Simulation summary

compound  symmetry  case  theory  remark  magnetic moment [μB per atom]  experiment
Cu2Cr6B4O17  Cm  -  PBE+U  -  0.00  -
vanadium(II) fluoride (VF$_2$)  No. 136  ε$_{biax}$ = +1% in the (001) plane, all other strains zero  DFT (PBE)  -  1.00  -
NbVO$_4$  No. 65  (001) biaxial strain, ε = +1.6%  DFT (PBE)  -  0.30  -
SrCaCo4As4  C2/m  -  DFT (PBEsol)  -  0.25  -
Co$_8$Mo$_3$Ti  No. 115  -  DFT (r2SCAN)  doubtful  1.12  -
CoMn$_3$Si$_4$  No. 146  -1% uniaxial strain parallel to [0001]  DFT (PBE)  -  0.23  -
Pt$_2$Fe$_3$Re$_3$  No. 38  -4.5% uniaxial strain parallel to [001]  DFT (r2SCAN)  -  0.79  -
rhombohedral bismuth ferrite  No. 161  (0001) biaxial strain, ε = +1.5%  PW91  -  0.00  BiFeO3 (perovskite): saturation moment per atom = 0.01 μB (in a saturating field, 5 K, weak ferromagnetism of canted antiferromagnet, epitaxial film, SQUID magnetometry)
Fe3Ni8Si5  Pm-3m  -  DFT (PBE)  -  0.54  -
AlZnEuP$_2$  No. 10  -  DFT (PBEsol)  -  1.40  -
FeNi$_3$  No. 12  -  revPBE  -  1.18  FeNi3 (Pm-3m): saturation moment per atom = 1.183 μB (magnetic induction)
potassium hexafluoromolybdate(III) (K$_3$MoF$_6$)  No. 225  at 15 gigapascals  DFT (PBEsol)  -  0.30  -